{"compound": "PbPd7Sb2", "space_group": "Fmmm", "method": "PET-OMat-S (machine-learned potential)", "modulus of rigidity (Hill average) [GPa]": 29.65, "Young's modulus (Voigt–Reuss–Hill average) [GPa]": 82.08, "Voigt-Reuss-Hill Poisson ratio ν_VRH": 0.384, "longitudinal sound speed in the polycrystalline material [km s⁻¹]": 3.860, "vt (polycrystal) [km s⁻¹]": 1.675, "ΘD (elastic) [K]": 211.9}
{"compound": "AuFePt6", "space_group": "P4/mmm", "method": "MACE-MPA-0 (machine-learned potential)", "modulus of rigidity (Hill average) [GPa]": 66.65, "Young's modulus (Voigt–Reuss–Hill average) [GPa]": 182.0, "elastic constant C11 [GPa]": 282.3, "elastic constant C12 [GPa]": 195.3, "elastic constant C13 [GPa]": 193.8, "elastic constant C33 [GPa]": 293.9}
{"compound": "C2HfN2TaTi2", "space_group": "C2/m", "method": "PBEsol", "V/N [Å3/atom]": 10.5}
{"compound": "OsRh8Ru", "space_group": "P2/m", "system": "-1% biaxial strain in the (100) plane", "method": "r2SCAN", "maximum distance from Os to its first-shell neighbors [angstrom]": 2.690, "relative change in the (100) interplanar spacing [%]": 0.566}
{"compound": "Al3AsGa4P6", "space_group": "R3m", "method": "PBEsol", "harmonic average of the effective mass of holes over crystal directions [m_e]": 0.316}
{"compound": "Al2GeMgO6", "space_group": "R3", "system": "on the lattice of MgAl2SnO6", "method": "PBEsol", "harmonic average of the effective mass of holes over crystal directions [m_e]": 2.110}
{"compound": "RuTeCl", "space_group": "P-1", "system": "P-1 order with 62% unlike pairs", "method": "PET-MAD-S 1.6 (machine-learned potential)", "remark": "doubtful: it includes the strain energy of another functional's geometry", "ΔEf [eV/atom]": -0.30}
{"compound": "SbYZn", "space_group": "P6_3/mmc", "method": "PET-OMAD-S (machine-learned potential)", "bulk modulus B [GPa]": 64}
{"compound": "Ge3SnTe4", "space_group": "Pmmm", "method": "PBEsol", "remark": "without LO-TO splitting", "highest phonon wavenumber at q = 0 (without LO–TO splitting) [1/cm]": 137}
{"compound": "Cl2Ge3H10N2O4", "space_group": "P-1", "method": "optB86b-vdW", "theoretical Eg^dir [eV]": 3.869}
{"compound": "Ba4Br10Pb", "space_group": "I4/m", "method": "HSE06", "V/N [Å3/atom]": 37.3}
{"compound": "Cs2F6Pb", "space_group": "Fm-3m", "method": "PBEsol", "Voigt-Reuss-Hill Poisson ratio ν_VRH": 0.328, "longitudinal sound speed in the polycrystalline material [km s⁻¹]": 1.988, "vt (polycrystal) [km s⁻¹]": 1.006, "ΘD (elastic) [K]": 120.1}
{"compound": "FLaS", "space_group": "P4/nmm", "system": "-0.5% biaxial strain in the (001) plane", "method": "PET-MAD-S 1.6 (machine-learned potential)", "V/N [Å3/atom]": 19.0, "measured": "unstrained FLaS (P4/nmm): volume = 18.96 Å³/atom (diffraction)"}
{"compound": "HfN3NbZr", "space_group": "P3m1", "method": "HSE06", "theoretical bandgap [eV]": 0.00}
{"compound": "CoPd", "space_group": "Pmma", "system": "+1.5% biaxial strain in the (001) plane", "method": "MS2", "net magnetic moment μ [μ_B/atom]": 1.14, "measured": "unstrained CoPd (Fm-3m): saturation moment per atom = 1.16 μB (extrapolated to 0 K and infinite field, magnetic induction)"}
{"compound": "MoPt3", "space_group": "R-3m", "method": "r²SCAN+rVV10", "V/N [Å3/atom]": 15.1}
{"compound": "Al4Ni3Rh", "space_group": "P4/mmm", "method": "PET-OMat-S (machine-learned potential)", "V/N [Å3/atom]": 12.5}
{"compound": "Li2MnGeSe4", "space_group": "I-42m", "method": "PBEsol", "remark": "without LO-TO splitting", "highest phonon wavenumber at q = 0 (without LO–TO splitting) [1/cm]": 359}
{"compound": "Au4BaSb2", "space_group": "R-3m", "method": "r2SCAN", "ΔEf [eV/atom]": -0.40}
{"compound": "AuCsSe2", "space_group": "P4/mbm", "system": "at 1.5 GPa", "method": "evGW0@r²SCAN", "theoretical Eg^dir [eV]": 2.660}
{"compound": "Co4Ga", "space_group": "I4/m", "system": "-3.6% biaxial strain in the (001) plane", "method": "optB88-vdW+SOC", "net magnetic moment μ [μ_B/atom]": 0.97}
{"compound": "In2Si2O7", "space_group": "C2/m", "system": "-1.5% biaxial strain in the (010) plane", "method": "AK13", "me* [m_e]": 0.48}
{"compound": "O6PtSb2Sr", "space_group": "R3", "method": "PBEsol", "D_calc [g/cm³]": 6.813, "average nearest-neighbour interatomic distance [angstrom]": 2.079, "length of lattice vector a [angstrom]": 5.927, "lattice constant c [angstrom]": 14.96, "average distance from the Pt site to its 6 nearest neighbors [angstrom]": 2.043}
{"compound": "AsBrTe", "space_group": "C2/m", "method": "evGW0@r²SCAN", "theoretical Eg^dir [eV]": 1.680}